First-principles data

Compound, Symmetry, System, Functional, Remark, Highest optical phonon frequency at Γ [1/cm], expt.
HfZrSi2O8, "I-4m2, no. 119", "ε_biax = +3% in the (001) plane, all other strains zero", MACE-MPA-0 (machine-learned potential), without LO-TO splitting, 908, "unstrained HfZrSi2O8 (alloy, I41/amd): highest zone-centre phonon = 1014 cm⁻¹ (Raman spectroscopy)"
Sr2PbZrO6, "Fm-3m, no. 225", under 2.5 GPa, SevenNet-0 (machine-learned potential), without LO-TO splitting, 810, -
AgY, Pm-3m, -, optB88-vdW, without LO-TO splitting, 117, -
Ga2TeSe, "R3m, no. 160", under 2 GPa, PBE+D3(BJ), without LO-TO splitting, 298, -